Crystal & Space group & Case & Theory & Remark & Maximum zone-center phonon frequency (no LO-TO splitting) [1/cm] & experimental value \\
\hline
RuMo & #166 & - & PBEsol & without LO-TO splitting & 161 & - \\
Li₃Cu & #221 & - & r2SCAN & without LO-TO splitting & 429 & - \\
AlB2P2As & I-4m2 & - & LDA & without LO-TO splitting & 707 & - \\
BN & F-43m & - & PBE+D3(BJ) & without LO-TO splitting & 1047 & highest zone-centre phonon 1056 cm⁻¹ (zinc blende (cubic), Raman scattering) \\
CsCl-type YAu & - & - & PBEsol & without LO-TO splitting & 105 & - \\
TiRhCuAl & #99 & - & MACE-MPA-0 (machine-learned potential) & without LO-TO splitting & 282 & - \\
TiSiC2 & R3m & - & PET-OMat-S (machine-learned potential) & without LO-TO splitting & 734 & - \\
β-cristobalite-type germanium(IV) oxide & #122 & - & PBEsol & without LO-TO splitting & 895 & GeO2 (rutile, P42/mnm): highest zone-centre phonon 870 cm⁻¹ (single crystal, nonpolarized backscattering Raman) \\
NaCl-type scandium monoantimonide & - & at 3 GPa & PBEsol & without LO-TO splitting & 237 & - \\
ZnSiN2 & R-3m & - & SevenNet-l3i5 (machine-learned potential) & without LO-TO splitting & 775 & - \\
Ga₂AlPAs₂ & #119 & - & PBEsol & without LO-TO splitting & 387 & - \\
GaAlO₃ & #160 & +1% biaxial strain in the (0001) plane & rev-vdW-DF2 & without LO-TO splitting & 696 & - \\
BeF₂ (beryllium difluoride) & #225 & - & PBEsol & without LO-TO splitting & 474 & - \\
B2 TiRu & - & - & r2SCAN & without LO-TO splitting & 228 & - \\
W₂PdB₂ & #71 & - & r2SCAN & without LO-TO splitting & 811 & - \\
hexagonal lanthanum oxysulphide & - & - & PBEsol & without LO-TO splitting & 404 & - \\